First-principles data

According to PET-MAD-S 1.6+D3(BJ) (machine-learned potential), ZnCu₂SiS₄ (space group Pc, monoclinic) ((001) plane strained biaxially by -1.5%) has an E_strained − E_unstrained of 3.586 meV per atom and a half-trace of the in-plane stress tensor (compression negative) of -2.194 GPa.

According to r²SCAN, KBr₂ (space group C2/m, monoclinic) has a min. optical phonon freq. at Γ (imag. as negative) of 30.54 cm^-1.

At the r²SCAN level, Hf₃CO₂ (space group Immm, orthorhombic) ((001) plane strained biaxially by +1%) shows an average DOS within approximately ±0.2 eV of the Fermi level of 0.289 states/eV per atom, an E_strained − E_unstrained of 2.791 meV per atom and a half-trace of the in-plane stress tensor (compression negative) of 3.477 GPa.

According to optPBE-vdW, SiSbTe₃ (space group R3̄, rhombohedral) has a harmonic average of the effective mass of holes over crystal directions of 0.638 m_0.

According to HSE06, YNiAgZn (space group R3m) has a calculated band gap of 0.00 eV.

According to HSEsol, RhZnInO₄ (space group Imma, orthorhombic) has a S-wave velocity of the polycrystalline material of 3.020 km s⁻¹ and a Debye temperature derived from elastic moduli of 447.8 K.

At the PBEsol level, Sr₄Sb₂O (space group I4mm, tetragonal) ((001) plane strained biaxially by +1.2%) shows a min. optical phonon freq. at Γ (imag. as negative) of 26.14 cm^-1.

At the r²SCAN level, SnHg₇ (space group Fm3̄m, cubic) shows a mean atomic volume of 25.6 Å3/atom.

According to MACE-MPA-0 (machine-learned potential), chalcopyrite GaAgTe₂ has a mean atomic volume of 31.8 Å3/atom. Experimentally, it has a volume of 29.51 Å³/atom (diffraction).

At the r²SCAN level, Ga₂ZnSiN₄ (space group I4̄2m, tetragonal) shows a mean atomic volume of 10.8 Å3/atom.

At the TM level, WPt2Cu (space group P4/mmm) shows a mean atomic volume of 14.2 Å3/atom.

According to r²SCAN, Co₂LaB₂ (space group I4/mmm, tetragonal) ((001) plane strained biaxially by -1%) has a min. optical phonon freq. at Γ (imag. as negative) of 121.8 cm^-1, a 300 K lattice-scattering resistivity in the basal plane of 24.75 micro-ohm cm, a phonon-limited resistivity along the c axis at 300 K of 17.68 micro-ohm cm, an EPC constant λ of 0.334 and a conduction-electron mean free path at 300 K of 7.101 nm. Measurements on unstrained Co2LaB2 (I4/mmm) find a resistivity of 70 μΩ cm (polycrystal, 300 K, DC four-probe).

According to r²SCAN, GaSc₃ (space group Pm3̄m, cubic) (remark: doubtful: two programs disagree under PBEsol) has an EPC constant λ of 1.063.

At the r2SCAN+D3(BJ)-ATM level, AgScGa (space group P63/mmc) shows an average DOS within approximately ±0.2 eV of the Fermi level of 0.602 states/eV per atom.

According to HSE06, ZrPd2 (space group I4/mmm) (on the lattice of TiPd2) (remark: doubtful) has an avg. Fermi velocity vF of 4.750 10⁵ m/s.

According to HSE06, YSi₂Ge₂ (space group P3̄m1, trigonal) has an average DOS within approximately ±0.2 eV of the Fermi level of 0.408 states/eV per atom.

According to PBEsol, Ga4Ge2TeSe (space group I-4) has an incompressibility of 54 GPa.

According to MACE-MPA-0+D3(BJ) (machine-learned potential), Zn₄Cd₃Se₇ (space group R3m, rhombohedral) (+2% biaxial strain parallel to (0001), zero out-of-plane strain) (remark: without LO-TO splitting) has an ω_max(Γ) of 220 cm^-1.

According to PET-OMat-S (machine-learned potential), Ag₂GeSe₂Te (space group Cmc2₁, orthorhombic) has a min. optical phonon freq. at Γ (imag. as negative) of 22.53 cm^-1, a direction-averaged lattice contribution to the thermal conductivity at 300 K of 0.450 W/m-K and an average κL at 300 K (isotopically pure) of 0.451 W/m-K.

At the M08-SO level, Al₅GaP₆ (space group P4̄m2, tetragonal) (at 2 gigapascals) shows a calculated band gap of 4.03 eV.

At the LDA level, YAlO3 (space group R-3) shows a harmonic average of the effective mass of holes over crystal directions of 1.596 m_0.

According to HSE06, Ta₂Si (space group P3̄m1, trigonal) ((101̄0) plane strained biaxially by -3%) (remark: without LO-TO splitting) has an ω_max(Γ) of 448 cm^-1.

At the MS2 level, MoNbSeTe₃ (space group P3m1, trigonal) (remark: doubtful: it includes the strain energy of another functional's geometry) shows a formation enthalpy of -0.51 eV per atom.

At the PBEsol level, PtGe₂ (space group Fm3̄m, cubic) (in the PtSn₂ lattice) shows a min. optical phonon freq. at Γ (imag. as negative) of 76.83 cm^-1.

At the HSE06 level, Ir₁₀MoTa (space group C2/m, monoclinic) shows a mean atomic volume of 14.3 Å3/atom.

According to PBEsol, PbCu₂BeTe₄ (space group I4̄, tetragonal) has an average DOS within approximately ±0.2 eV of the Fermi level of 0.314 states/eV per atom, a G_Hill of 18.75 GPa, a Hill-averaged Young's modulus of 50.27 GPa, a single-crystal elastic constant C11 of 69.16 GPa, a single-crystal elastic constant C12 of 45.05 GPa and a single-crystal elastic constant C13 of 43.75 GPa.

At the r2SCANh level, InMgNO (space group Pmc2₁, orthorhombic) shows a calculated band gap of 1.66 eV.

At the PBEsol level, Ga5As2Sb3 (space group R-3m) shows a formation enthalpy of -0.01 eV per atom.

According to r²SCAN, PbZn₆S₆Se (space group R3m, rhombohedral) (in the Zn₆HgS₆Se lattice) has a min. optical phonon freq. at Γ (imag. as negative) of -34.12 cm^-1.

At the r²SCAN level, BeNa₂GeSeS₃ (space group P1, triclinic) shows a static dielectric constant ε0 of 8.8.

According to PBEsol, PbTe (space group P6₃/mmc, hexagonal) ((112̄0) plane strained biaxially by +1.2%) (remark: without LO-TO splitting) has an ω_max(Γ) of 106 cm^-1. Experiment gives unstrained PbTe (rocksalt, Fm-3m) a highest zone-centre phonon of 25.81 cm⁻¹ (single crystal, 100 K, inelastic neutron scattering).

At the MACE-MPA-0 (machine-learned potential) level, wurtzite-derived β-GaCuO₂ shows a mean atomic volume of 12.4 Å3/atom. Measurements on it find a volume of 11.90 Å³/atom (293 K, diffraction).